Task: estimate the rVV10 result for W2HfS5Te (P3m1, #156).
Answer: DOS near E_F (about ±0.2 eV) 0.179 states/eV per atom

Task: estimate the HSE06+D3 result for ruthenium tetroxide (C2/c, #15) ((001) biaxial strain, ε = +1%).
Answer: unit-cell edge length a 9.497 Å, length of lattice vector b 4.562 Å, cell length c 8.601 Å, theoretical density 3.296 g/cm3, avg. NN distance r_NN 1.670 Å and d_min(O–first shell) 1.670 Å
Experiment gives unstrained RuO4 (monoclinic, C2/c) a density of 3.29 g/cm³ (298 K).

Task: estimate the PBEsol result for K2PdCu2Cl8 (C2/m) (remark: without LO-TO splitting).
Answer: top zone-centre optical mode 355 cm^-1

Q: What does PET-OMAD-S (machine-learned potential) give for WMo3SSe7 (Pm, #6) (remark: doubtful: it includes the strain energy of another functional's geometry)?
A: The enthalpy of formation is -0.72 eV/atom.

Task: estimate the SevenNet-0 (machine-learned potential) result for cubic Sc3In.
Answer: volume per atom 23.2 A^3/atom
When Sc3In (P63/mmc) is measured, the volume is 23.13 Å³/atom (diffraction).

Q: What does BEEF-vdW give for WAlS4 (Cmmm, #65)?
A: The lowest optical phonon frequency at Γ (imaginary shown as negative) is -147.7 cm^-1.

Task: estimate the SevenNet-0 (machine-learned potential) result for Ca2ZrO2Se2 (I4/mmm).
Answer: bulk modulus B 82 GPa

Q: What does PBEsol+SOC give for Mn5Ir (P4/mmm) (remark: doubtful)?
A: The magnetic moment is 0.24 μB/atom.

Task: estimate the LDA result for SnSi8C (R3m, #160) (remark: doubtful).
Answer: DOS near E_F (about ±0.2 eV) 0.122 states/eV per atom

Q: What does LAK give for Sr2TeSe2 (I4/mmm) (at 1 GPa)?
A: The hole conductivity effective mass (directional harmonic mean) is 0.604 m_0.

Q: What does PBEsol give for IrNi (Pm-3m) (remark: without LO-TO splitting)?
A: The top zone-centre optical mode is 241 cm^-1.

Q: What does HSE06 give for B2 calcium oxide (external pressure of 6 GPa)?
A: The CBM effective mass is 0.57 m_0.
Measurements on CaO (phase not stated) at ambient pressure find an electron mass of 0.68 m_e (700 to 800 K, polaron, Hall mobility).